Calculated properties

CuRhVO6 (P-421m) by r²SCAN -> volume 9.9 Å³ per atom
triclinic LiAg16Hg6RuSi8O32 (#1) by r²SCAN -> volume 13.9 Å³ per atom
cubic La3AlO (#221) by r2SCAN+rVV10 -> volume 25.3 Å³ per atom
hexagonal LiCa6Cu5BiP5 (#189) by r2SCANh -> volume 19.7 Å³ per atom
Pt2Zn (I4/mmm) by r²SCAN -> volume 14.5 Å³ per atom
tetragonal Ta4RePt2 (#129) by r²SCAN -> volume 16.8 Å³ per atom
rhombohedral K3Na9BiNb3O16 (#160) by r²SCAN -> volume 13.9 Å³ per atom
Th3Ni3Sb4 (I-43d) by r2SCANh -> volume 22.1 Å³ per atom
cubic NiZnAs (#216) by r2SCAN+rVV10 -> volume 14.6 Å³ per atom
tetragonal TiZnSb (#129) by r²SCAN -> volume 19.4 Å³ per atom
tetragonal HfPb (#129) by GGA-PBEsol -> volume 25.4 Å³ per atom
K3Zn2TaTe6 (I4/mcm) by r2SCAN+rVV10 -> volume 31.9 Å³ per atom
tetragonal BeSiP2 (#122) by r²SCAN -> volume 16.7 Å³ per atom
triclinic Mg25Sn2As14 (#1) by r2SCAN+rVV10 -> volume 23.8 Å³ per atom
L12 titanium trialuminide by r²SCAN -> volume 15.5 Å³ per atom
Be2BPN4 (C2221) by r²SCAN -> volume 7.5 Å³ per atom
cubic aluminium arsenide by r²SCAN -> volume 22.9 Å³ per atom [experiment: volume 22.67 Å³/atom (diffraction)]
tetragonal InBN2 (#122) by r²SCAN -> volume 9.6 Å³ per atom
orthorhombic CaTe2O7 (#74) by r²SCAN -> volume 13.3 Å³ per atom
Rb3Ti8N12 (P2/m) by r²SCAN -> volume 12.8 Å³ per atom
Th3P4-type Th3As4 by DFT-LDA -> volume 23.8 Å³ per atom
monoclinic mercury(II) metavanadate (HgV2O6) (#12) by r2SCAN+U -> volume 12.6 Å³ per atom [experiment: HgV2O6 (Pbca): volume 11.81 Å³/atom (diffraction)]
monoclinic Zn2Al4Cr3Te12 (#12) by r2SCAN+rVV10 -> volume 29.4 Å³ per atom
Li3Bi(C6H4O3N)4·4H2O (P1) by r2SCAN+D4 -> volume 9.8 Å³ per atom
triclinic Rb4Mg2S5 (#1) by r2SCAN+rVV10 -> volume 30.2 Å³ per atom
hexagonal PtSn by r²SCAN -> volume 20.3 Å³ per atom [experiment: volume 19.78 Å³/atom (diffraction)]
trigonal U3Zr6C7N2 (#162) by r²SCAN -> volume 13.6 Å³ per atom
BaMg5Ge3 (Pnma) by r²SCAN -> volume 22.8 Å³ per atom
rhombohedral K2La2Zn13 (#166) by r2SCAN+rVV10 -> volume 20.4 Å³ per atom
monoclinic Co8OsO4(SO4)7 (#6) by r2SCAN+U -> volume 11.4 Å³ per atom
Nb3VO4 (Pm-3n) by r²SCAN -> volume 12.0 Å³ per atom
orthorhombic BaCaYRu4Si4 (#65) by r²SCAN -> volume 21.0 Å³ per atom